First-principles data

Compound & Symmetry & Functional & Result & measured \\
\hline
trigonal Al₂BaSi₂ & P3̄m1 & GGA-PBEsol & volume per atom 23.6 Å^3/atom & Al2BaSi2 (Pnma): volume = 23.12 Å³/atom (10 K, diffraction) \\
rhombohedral Mg₂Hf₃ & R3̄m & TM & E_f 0.20 eV atom⁻¹ & - \\